Calculated properties

LDA run on hexagonal diamond Sn (P63/mmc) finished: volume = 34 Å3/atom; vs experimental value: Sn (I41/amd): volume 27.06 Å³/atom (298 K, diffraction)
MACE-MPA-0 (machine-learned potential) run on Zr2YKO6 (P4/mmm) finished: volume = 14 Å3/atom
AM05 run on TaTiN2 (P4/mmm) finished: volume = 10 Å3/atom
RPBE run on B2 RbF finished: volume = 23 Å3/atom; vs experimental value: RbF (Fm-3m): volume 22.43 Å³/atom (diffraction)
SCAN run on BAl3N4 (Cm) finished: volume = 9 Å3/atom
CHGNet 0.3.0 (machine-learned potential) run on Zn2Cd2HgS5 (R3m), +1% biaxial strain in the (0001) plane finished: volume = 24 Å3/atom
PBEsol run on Al3Te2S (P-3m1) finished: volume = 22 Å3/atom
LDA run on PbGeO3 (Cm), -2% uniaxial strain along [100] finished: volume = 14 Å3/atom; vs experimental value: unstrained PbGeO3 (R-3): volume 17.08 Å³/atom (293 K, diffraction)
r²SCAN run on Sn2Cd2AsP3 (Pc) finished: volume = 26 Å3/atom
PET-MAD-S 1.6 (machine-learned potential) run on Pd2AuHg (Fm-3m) finished: volume = 17 Å3/atom
PBE run on AlGa5P6 (C222) finished: volume = 21 Å3/atom
MACE-MPA-0 (machine-learned potential) run on HgPbTe2 (P4/mmm) finished: volume = 33 Å3/atom
PET-OMat-S (machine-learned potential) run on TaNaO3 (R3c) finished: volume = 12 Å3/atom; vs experimental value: TaNaO3 (Pnma): volume 12.54 Å³/atom (diffraction)
PET-MAD-S 1.6 (machine-learned potential) run on rock-salt SrO (Fm-3m), at 6 GPa finished: volume = 16 Å3/atom; vs experimental value: SrO (Fm-3m) at ambient pressure: volume 17.19 Å³/atom (298 K, diffraction)
PET-OMat-S (machine-learned potential) run on Sn3SSe2 (Immm) finished: volume = 27 Å3/atom
PET-MAD-S 1.6 (machine-learned potential) run on In8P7As (Cm), -1% biaxial strain in the (010) plane finished: volume = 26 Å3/atom
LDA run on In2TeS (Ima2) finished: volume = 27 Å3/atom
r2SCAN+rVV10 run on NaF (P63/mmc) finished: volume = 14 Å3/atom; vs experimental value: NaF (Fm-3m): volume 12.49 Å³/atom (341 K, diffraction)
PBEsol run on PtCd2Zn (P4/mmm), -1% uniaxial strain along [001] finished: volume = 17 Å3/atom
MACE-MPA-0 (machine-learned potential) run on PtCo2NiB4 (Pm) finished: volume = 9 Å3/atom
PBEsol run on Ni5CoMn2 (Pmmm) finished: volume = 11 Å3/atom
LDA run on Mg2SSe (P-4m2), +0.8% uniaxial strain along [001] finished: volume = 24 Å3/atom
PW91 run on SrHfCu2Sb4 (P4mm) finished: volume = 24 Å3/atom
PBE run on Au2Ba (P6/mmm) finished: volume = 29 Å3/atom; vs experimental value: volume 27.44 Å³/atom (diffraction)